crystal	symmetry	system	theory	result	expt.
hexagonal Zr₂RuAl₃	P6₃/mmc	spin-unpolarized	DFT-r2SCAN	ΔEf -0.68 eV per atom	-
zircon-type yttrium arsenate	I4₁/amd	(100) surface, atoms: as cut, against: GaAs	HSE06, as a correction to r²SCAN	ionisation energy calculated with HSE06 8.87 eV; EA (HSE06) 2.68 eV	-
4H-germanium	P6₃/mmc	-	HSE06 with spin-orbit coupling where it matters, at 300 K	HSE06 density-of-states hole mass mdh 0.25 m0	-
orthorhombic YSc₁₅Mo₈O₄₈	Fmm2	-	r²SCANh	magnetic moment 0.00 μB per atom	-
CBrF3	P21	-	r²SCAN+rVV10	magnetic moment 0.00 μB per atom	-
orthorhombic BaSrZr₂O₆	Cmmm	-	DFT-HSE06	calculated band gap 4.69 eV	-
monoclinic Cu₂Al₂TeS₃	C2	-	DFT-HSE06	calculated band gap 2.44 eV	-
orthorhombic ZnGeN2	Pna21	-	r²SCAN+rVV10	ρ 6.12 g/cc; energy relative to competing phases -235 meV/atom; E_coh per atom 4.23 eV per atom	-
Fe2Al3	I4/mmm	(110) surface, slab: large	the study of adsorption in BEEF-vdW (on RPBE's structures)	BEEF-vdW error estimate for E_ads(N) 0.25 eV	-
tetragonal AgZnGaTe₃	I4̄2d	-	r²SCAN+rVV10	energy of the next band above the CBM at the same k-point, relative to the CBM 0.94 eV; minimum splitting between the top two valence bands near the VBM 0.00 eV; hole effective mass in the lightest direction 0.52 m0; hole effective mass in the heaviest direction 0.53 m0; abs(Ev↑ − Ev↓) 0.00 eV; separation ΔE between the top valence band and the next lower band at the hole band edge 0.07 eV	-
orthorhombic Sc₃As₂	Pnma	-	r²SCAN, with faces that a learned potential relaxed and DFT didn't	5 nm particle formation energy from slabs optimized with a machine learning potential rather than DFT -1.096 eV per atom	-
trigonal Sr₂PdSn₆	P3̄m1	(202̄1) surface	DFT-r2SCAN	E_surf 0.45 J m-2	-
AgBiS	Pnma	-	r²SCAN+rVV10	magnetic moment 0.00 μB per atom	-
triclinic Hf₃SnO₈	P1̄	(112̄) surface, against: GaAs	DFT-r2SCAN	ionization potential (semilocal DFT) 7.13 eV; χ (semilocal DFT) 3.20 eV	-
cubic In₃S₄	I4̄3m	-	DFT-r2SCAN	mean atomic volume 22.8 Å3/atom	In3S4 (Fd-3m): volume 22.02 Å³/atom (diffraction)
Ba2Y2O5	C2/m	W on Y's site	the study of a defect in HSE06 (with r²SCAN's lattice and size correction)	deepest defect transition level measured from the nearer of the VBM and CBM (HSE06) 1.89 eV	-